Calculated properties

| formula | symmetry | case | functional | remark | highest optical phonon frequency at Γ [cm^-1] | experimental value |
|---|---|---|---|---|---|---|
| K2GeMoN4 | I-4 | - | HSE06 | without LO-TO splitting | 1063 | - |
| Ni3Sn | P63/mmc | +1.6% biaxial strain in the (0001) plane | r²SCAN | without LO-TO splitting | 273 | - |
| InGaAsSb | Pmm2 | -3% uniaxial strain along [100] | PBEsol | without LO-TO splitting | 237 | - |
| Pb1 Si1 Sn2 | I-42d, #122 | uniaxial [110] strain of -2% | MACE-MPA-0 (machine-learned potential) | without LO-TO splitting | 244 | - |
| hexagonal gallium telluride | - | uniaxial [1-100] strain of +1.2% | r2SCAN+D3(BJ) | without LO-TO splitting | 287 | GaTe (P63/mmc): highest zone-centre phonon = 287.3 cm⁻¹ (film, 9 nm, Raman) |
| Ag1 H1 Se1 | Aem2, #39 | - | optB88-vdW | without LO-TO splitting | 2242 | - |
| titanium diselenide (TiSe2) | P42/mnm, #136 | - | AM05 | without LO-TO splitting | 321 | - |
| ordered CaMg1.5Zn0.5 | R-3m, #166 | - | AM05 | without LO-TO splitting | 329 | - |